Simulation summary

Crystal, Space group, System, Theory, Volume [Å³ per atom], observed
FeCu2Ga4, I4/mmm, -3% biaxial strain in the (100) plane, MACE-MPA-0 (machine-learned potential), 14, -
cubic barium disilicide, -, -, r²SCAN, 25, BaSi2 (P-3m1): volume 25.20 Å³/atom (diffraction)
Ta3Ru2In3, #189, -, SCAN+rVV10, 18, -
Ti3RhNi2, #123, -, HSE06, 14, -